Calculated properties

Crystal	Space group	System	Theory	Remark	Result	observed
In2AlAsSb2	P3m1, No. 156	under biaxial strain of +3% in the (0001) plane	r²SCAN	-	lattice constant a 4.577 Å; lattice constant c 10.71 Å; density 4.915 g/cm³; mean distance to the nearest neighbour 2.691 Å; shortest distance from Al to its first shell of neighbours 2.672 Å; longest distance from Al to its first shell of neighbours 2.758 Å	-
anti-CdCl2-type cesium monoxide	-	under biaxial strain of +2% in the (0001) plane	AM05	-	energy relative to the unstrained cell 2.620 meV/atom; mean in-plane stress, positive in tension 0.569 GPa	-
GeSi2N4	R3m	-	PET-MAD-S 1.6 (machine-learned potential)	-	volume 9 Å³ per atom	-
CdTeMoO6	-	isolated sheet, uniaxial strain of +3% in the sheet plane, transverse to the shortest primitive vector	PBEsol	-	energy relative to the unstrained cell 1.465 meV/atom; uniaxial stress, positive in tension 1.494 N/m	-
Fe2STe	-	isolated sheet	MACE-MPA-0 (machine-learned potential)	-	formation energy -0.3 eV per atom	-
wurtzite SiGe	P63mc, No. 186	-	PET-OMat-S (machine-learned potential)	-	shear modulus (Hill average) 51.93 GPa; Young's modulus (Hill average) 125.4 GPa; energy relative to the P3m1 structure 5.35 meV/atom; Poisson's ratio (Hill average) 0.208; Vickers hardness (empirical estimate) 7.842 GPa; longitudinal speed of sound in a polycrystal 6.078 km/s	-
In2GaAl3Sb6	Cm, No. 8	-	PBE	doubtful: the gap is so narrow that the bands may be inverted	hole mass (harmonic mean over directions) 0.049 m_e	-
Pb5C4Ge	R3m, No. 160	-	r²SCAN+rVV10	-	volume 21 Å³ per atom	-
Cd2Al3GaS8	C2, No. 5	under biaxial strain of +1.5% in the (010) plane	r²SCAN	-	energy relative to the unstrained cell 1.321 meV/atom; mean in-plane stress, positive in tension 0.673 GPa	-
Ca6AgIn	P-6m2, No. 187	-	PBEsol	doubtful	density of states within about 0.2 eV of the Fermi level 1.249 states/eV per atom	-
CdHgZn6S8	P3m1	+2.25% shear strain between [11-20] and [1-100]	HSE06@PBE	-	calculated band gap 1.8 eV	-
calcite-type gallium orthoborate	-	under biaxial strain of +1.5% in the (0001) plane	PBE	-	strain normal to the (0001) plane -1.063 %	-
MnAg	R-3m, No. 166	-	r²SCAN	not the ground state	magnetic moment 2.0 μB per atom	-
AuGaNBr	R3m, No. 160	-	r²SCAN	doubtful	mean Fermi velocity 2.438 10⁵ m/s	-
TaSi4C5	R3m, No. 160	-	PBE	-	volume 11 Å³ per atom	-
rock salt europium(II) oxide	-	-0.5% [111] uniaxial strain	PBE	-	magnetic moment 3.5 μB per atom	unstrained EuO (NaCl type, Fm-3m): saturation moment per atom 3.5 μB (0 K)
HfAl	P4/mmm	on the lattice of TiAl	PET-MAD-S 1.6 (machine-learned potential)	-	elastic constant C44 151.0 GPa; Poisson's ratio (Hill average) 0.265; longitudinal speed of sound in a polycrystal 5.317 km/s; transverse speed of sound in a polycrystal 3.007 km/s; elastic Debye temperature 394.3 K	-
zinc manganese oxide (ZnMn2O4)	Imma, No. 74	under biaxial strain of -1% in the (001) plane	PET-OMat-S (machine-learned potential)	-	volume 11 Å³ per atom	unstrained ZnMn2O4 (I41/amd): volume 10.80 Å³/atom (diffraction)
ScInN2	P3m1	-	PET-OMAD-S (machine-learned potential)	-	volume 15 Å³ per atom	-
InGe2SbSe5	P3m1	-	rev-vdW-DF2	-	density 5.830 g/cm³; mean distance to the nearest neighbour 2.776 Å; lattice constant a 4.011 Å; lattice constant c 15.88 Å; mean distance from the In site to its 6 nearest neighbours 2.819 Å	-
GeSi7	Pm	+2.4% uniaxial strain along [001]	Tersoff (force field)	-	energy relative to the unstrained cell 5.088 meV/atom; uniaxial stress, positive in tension 3.362 GPa	-
CsAu3O2	P-3m1, No. 164	(10-10) in-plane biaxial strain of -2.25%, no out-of-plane cell relaxation	vdW-DF-cx	doubtful: it relaxed to a cell whose proportions differ from the given one's by over 8%	electron effective mass 0.58 electron masses	-
NaAu2	Fd-3m	at 2.5 GPa	PW91	-	bulk modulus 96 GPa	-
zinc blende scandium mononitride	F-43m, No. 216	-	PBE	-	shear modulus (Hill average) 45.39 GPa; Young's modulus (Hill average) 122.9 GPa; elastic constant C11 171.2 GPa; elastic constant C12 123.9 GPa; elastic constant C44 70.13 GPa	-